Calculated properties

crystal	symmetry	system	theory	cell volume per atom [Å³ per atom]	lab value
InHf2	P6_3/mmc	-	HSE06	21.8	-
Mg2Hg2S3Se	R3m	-3% biaxial strain in the (11-20) plane	PBEsol	24.0	-
LN-type zinc metatitanate	-	biaxial ε_∥ = +1.5%, (0001) plane	r2SCAN	10.4	-
Sc2NbZn	P4/mmm	-	r2SCAN+rVV10	19.3	-
Ag4PdCa	F-43m	biaxial ε_∥ = -0.5%, (111) plane	HSE06	19.6	-
Ru3Mo	Pmm2	-	PBEsol	13.8	-
PtNiCu2	Pmm2	-	r2SCAN	12.3	-
ZnMgSSe	P6_3mc	-	LDA	21.7	-
ZnAlBTe4	I-4	-	r2SCAN	28.4	-
Zn2Pb3SeTe4	R3m	-	r2SCAN	36.8	-
Cu4NiZr	F-43m	-	HSE06	13.2	-
Sn5Si2C	Cmm2	-	r2SCAN	25.5	-
TaNa3SSe3	R3m	-	r2SCAN	44.1	-
ordered MoS1.2Se0.8	Cm	-	r2SCAN+D3(BJ)	19.0	-
SnLu4C2Sb	P-6m2	-	PBEsol	19.7	-
Sr4SbAs	Cmcm	-	LDA	32.6	-
ordered Hf0.2Zr0.8	Immm	biaxial ε_∥ = +1%, (010) plane	r2SCAN+SOC	23.2	-
CsY2TlSe4	P-6m2	-0.5% uniaxial strain along [0001]	r2SCAN	30.7	-
SnIn2CaO6	R3	pressurized to 6 GPa	HISS	12.3	-
GaWS4	C2/m	-	PBEsol	18.2	-
Ni2ZrSi2	Fmmm	-	SCAN	13.4	Ni2ZrSi2 (I4/mmm): volume 13.61 Å³/atom (diffraction)
ZrTeS4	P2/m	-	rVV10	24.3	-
L21 InCu2Y	-	-	PET-OMAD-S (machine-learned potential)	17.5	volume 17.98 Å³/atom (diffraction)
CuAg2C3N3S3	Cm	-	r2SCAN	20.5	-
cadmium cyanamide	R-3m	-	LDA	12.6	volume 13.10 Å³/atom (diffraction)
Ti4N2AsSb	P-6m2	-	mBEEF	13.4	-
AuGeAs2	C2/m	-	optB88-vdW	20.9	-
Sn3Rh2IrMn3Ti3	Imm2	-	HISS+SOC	14.6	-
Zn5S2SeTe2	Cm	biaxial ε_∥ = -1%, (001) plane	HSE06	23.7	-
CuIrWMo	F222	-	PBEsol	14.1	-
monoclinic zirconia	P2_1/c	pressurized to 10 GPa	PBEsol	10.9	ZrO2 (P21/c) at ambient pressure: volume 11.70 Å³/atom (diffraction)
Sn2Ge2STe2Se	Pm	-	rev-vdW-DF2	28.9	-